{"compound": "LaPbO2Br", "space_group": "I4mm", "method": "mTASK", "electron band mass [mₑ]": 0.52}
{"compound": "LaTeF", "space_group": "R-3m", "method": "DFT (PBEsol)", "remark": "without LO-TO splitting", "ω_max(Γ) [cm^-1]": 348}
{"compound": "B4Sb3As", "space_group": "P-43m", "method": "DFT-LDA", "remark": "doubtful: it includes the strain energy of another functional's geometry", "formation energy referenced to the F-43m phases of BAs and BSb [meV atom⁻¹]": 42.86}
{"compound": "HfPd2Cu", "space_group": "P4/mmm", "method": "HSE12s", "density of states within about 0.2 eV of the Fermi energy [states/eV per atom]": 0.573, "average Fermi velocity [10⁵ m/s]": 4.195}
{"compound": "LaHfGe", "space_group": "Fmmm", "method": "HSE06 hybrid DFT", "theoretical bandgap energy [eV]": 0.00}
{"compound": "MoP", "space_group": "P-6m2", "system": "+4.5% shear strain between [0001] and [11-20]", "expt.": "unstrained MoP (P-6m2): highest zone-centre phonon = 409 cm⁻¹ (single crystal, Raman at room temperature)", "method": "HSE06 hybrid DFT", "remark": "without LO-TO splitting", "ω_max(Γ) [cm^-1]": 462}
{"compound": "ordered Mg0.5Zn0.5Se0.75Te0.25", "space_group": "Pm", "method": "r2SCAN meta-GGA", "ΔE_f [eV/atom]": -1.06}
{"compound": "ordered Bi2S0.5Se1.5Te", "space_group": "R3m", "method": "rVV10", "directionally averaged hole effective mass (harmonic mean) [mₑ]": 0.234}
{"compound": "ilmenite-type MgGeO3", "space_group": "R-3", "system": "-1% uniaxial strain along [0001]", "method": "r2SCAN meta-GGA", "strain energy per atom [meV atom⁻¹]": 0.880, "applied uniaxial stress (σ > 0 for tension) [GPa]": -2.893}
{"compound": "In2PBi", "space_group": "R3m", "method": "LAK", "remark": "doubtful: it includes the strain energy of another functional's geometry", "ΔE_f [eV/atom]": -0.19}
{"compound": "CaCdCu4O6", "space_group": "Pmm2", "method": "DFT (PBEsol)", "atomic volume [Å^3/atom]": 11.9}
{"compound": "In4Bi3Se", "space_group": "I-42m", "method": "DFT (PBEsol)", "density of states within about 0.4 eV of the Fermi energy [states/eV per atom]": 0.270, "G_Hill [GPa]": 9.56, "VRH-averaged elastic modulus E [GPa]": 26.33, "C11 [GPa]": 46.22, "C12 [GPa]": 31.48, "C13 [GPa]": 30.52}
{"compound": "Pb3Sn3Se2Te4", "space_group": "C2/m", "system": "-3% (010) biaxial strain", "method": "SevenNet-0 (machine-learned potential)", "strain energy per atom [meV atom⁻¹]": 13.10, "mean in-plane stress (negative in compression) [GPa]": -2.213}
{"compound": "ordered Mg0.2Hg0.8Se", "space_group": "I-4m2", "method": "BLYP+D3(BJ)", "ΔE_f [eV/atom]": -0.48}
{"compound": "B1 PbSe", "expt.": "volume = 28.71 Å³/atom (diffraction)", "method": "r2SCAN meta-GGA", "atomic volume [Å^3/atom]": 29.5}
{"compound": "ordered In0.5Ga0.5P0.75As0.25", "space_group": "R3m", "method": "TM", "ΔE_f [eV/atom]": -0.21}